Calculated properties

formula	symmetry	system	method	calculated band gap Eg [eV]	experiment
BiSbTeSe2	-	sheet	SCAN	0.64	-
Sn₂GePb	P3m1	-	DFT-PBEsol	0.00	-
Ga₂AsI	Cm	sheet, 2-layer	DFT-r2SCAN	0.00	-
3C-carborundum(110) slab	-	7.7 Å layer with hydrogen surface passivation	HSE06@PBE	3.03	bulk SiC (3C, F-43m): band gap = 2.36 eV (298 K)
SnGe	F-43m	(110) surface, 4.3 Å film, hydrogen-capped	DFT-PBEsol	1.50	-
rutile vanadium(IV) oxide(001) slab	P4₂/mnm	d_slab = 5.6 Å	WC	0.00	bulk VO2 (phase not stated): band gap = 0.6 eV (approximate value)
ordered W₀.₈Mo₀.₂	C2/m	-	DFT-PBE	0.00	-
B1 baria(001) slab	-	d_slab = 5.5 Å	HSE06@PBE	3.11	bulk BaO (Fm-3m): band gap = 3.95 eV
TaWMo	I4mm	-	r2SCAN+rVV10	0.00	-
diamond cubic elemental silicon(001) slab	Fd3̄m	4.1 Å layer with hydrogen surface passivation	LAK	2.83	bulk Si (Fd-3m): band gap = 1.11 eV (indirect)
InAlCTe	R3m	-	HSE06@PBE	1.12	-
WGeSi	P4/mmm	(110) surface, 9.2 Å film	WC	0.00	-
ZnSnTe₂	P4/mmm	-	DFT-PBEsol	0.00	-
TiSn₃S₄Te₂Se₂	Cm	-	DFT (LDA)	0.00	-
sphalerite-type cadmium(II) selenide	-	-	PBE+D3	0.56	band gap = 1.7 eV (sphalerite, 300 K, direct)
ordered In₀.₅Ga₀.₅S₀.₇₅Te₀.₂₅	Cm	-	PBE+D3(BJ)	0.70	-